| compound | symmetry | case | experiment | theory | remark | valence band maximum below the vacuum level [eV] |
|---|---|---|---|---|---|---|
| Si3N4 | - | slab cut parallel to the (0001) plane, ~7 Å thick | - | HSE06@PBE | - | 6.67 |
| K4BePAs | R3m | (11-20) surface, 8.5 Å film | - | LDA | - | 2.44 |
| SiO2 | - | slab cut parallel to the (0001) plane, thickness ~7 Å, S replacing the outermost O atoms | - | HSE06@PBE | - | 7.98 |
| tetragonal LaSi2NbO8 | I-4m2 | (100) facet, slab thickness = 3.4 Å | - | r²SCAN | - | 6.98 |
| wurtzite InN | P63mc | (10-10) facet, slab thickness = 12.4 Å | - | HSEsol | - | 5.77 |
| monoclinic NbVO5 | Cm | (010) facet, slab thickness = 3.7 Å | - | LDA | - | 7.02 |
| rhombohedral Ca2NI | R-3m | (11-20) facet, slab thickness = 5.6 Å | - | HSE06@PBE | - | 3.80 |
| monoclinic GaNbO4 | C2/m | (110) facet, slab thickness = 10.8 Å | - | HSE06@PBE | - | 8.40 |
| monoclinic ordered Hf0.5Zr0.5O2 | P21/m | (010) facet, slab thickness = 5.4 Å | - | GGA-PBE | - | 5.86 |
| orthorhombic ordered W0.5Mo0.5O3 | Amm2 | ultrathin sheet, 2-layer-thick film | - | HSE | doubtful | 9.67 |
| rhombohedral InScZnO4 | R3m | (11-20) facet, slab thickness = 8.5 Å | - | PBE0 | - | 6.71 |
| rhombohedral CdCl2 | R-3m | ultrathin sheet, 5-layer-thick film | - | PBE+D3(BJ) | - | 7.93 |
| tetragonal MgPbO2 | P4mm | ultrathin sheet, 2-layer-thick film | - | r²SCAN | doubtful | 4.26 |
| trigonal AsI3 | P-31m | ultrathin sheet, 4-layer-thick film | - | r²SCAN | - | 6.29 |
| laurionite-type HPbOBr | - | (100) facet, slab thickness = 7.3 Å | - | HSE06@PBE | - | 7.24 |
| GeSiC2 | R3m | (11-20) surface, 7.9 Å film, hydrogen-capped | - | GGA-PBEsol | - | 4.79 |
| ordered Zr0.5Ti0.5O2 | - | slab cut parallel to the (001) plane, ~8 Å thick ({001} of the parent tetragonal lattice), outermost O replaced by Se | - | TPSS | - | 6.26 |
| tetragonal LaZnSbO | P4/nmm | (100) facet, slab thickness = 4.2 Å | - | GGA-PBE | - | 3.58 |
| rhombohedral PbSiCS | R3m | ultrathin sheet, 1 layer thick | - | r²SCAN | doubtful | 4.54 |
| monoclinic Rb2CaHfSe4 | C2/m | (010) facet, slab thickness = 8.1 Å | - | GGA-PBEsol | - | 4.54 |
| 3R-WS2 | R3m | ultrathin sheet, 1 layer thick | WS2 (R3m): ionisation energy 5.74 eV (film, 1 layer) | GGA-PBE | - | 5.57 |
| CdI2-type PtO2 | - | ultrathin sheet, 1 layer thick | - | r²SCAN | - | 7.33 |
| orthorhombic ordered CdS0.5Se0.5 | Pmn21 | (100) facet, slab thickness = 4.2 Å | - | LDA | - | 6.15 |
| orthorhombic CuSbS2 | Pnma | (100) facet, slab thickness = 6.0 Å | CuSbS2 (Pnma): ionisation energy 4.98 eV (thermally treated, after in vacuo surface cleaning, residual Na and oxide, XPS) | PBE+D3(BJ) | - | 4.93 |